[r2SCAN] Mg3CdO4 in No. 25: volume = 12.2 Å³/atom
[HSE06] Ga2Al3PAs4 in No. 160: volume = 22.4 Å³/atom
[r2SCAN] InScTe in No. 129: volume = 31.0 Å³/atom
[HSE06] Co3NiMn4 in No. 229: volume = 12.9 Å³/atom
[N12] Ta5MoN6 in No. 174: volume = 11.0 Å³/atom
[PBEsol] MgCd2HgTe4 in No. 6, at 2 GPa: volume = 32.5 Å³/atom
[HSEsol] BaCuAg in Amm2: volume = 26.8 Å³/atom
[PBEsol] ditantalum pentoxide in No. 65, -1% biaxial strain in the (001) plane: volume = 13.6 Å³/atom; vs experimental value: unstrained Ta2O5 (Pmmm): volume = 12.73 Å³/atom (diffraction)
[PBEsol] LuTaSe4 in No. 13: volume = 23.6 Å³/atom
[BEEF-vdW] TaWRu6 in No. 123: volume = 14.7 Å³/atom
[HISS] FeSi-type RuSi in P213, -1.5% uniaxial strain along [001]: volume = 12.6 Å³/atom
[r2SCAN] NaInO2 in I-42d: volume = 15.4 Å³/atom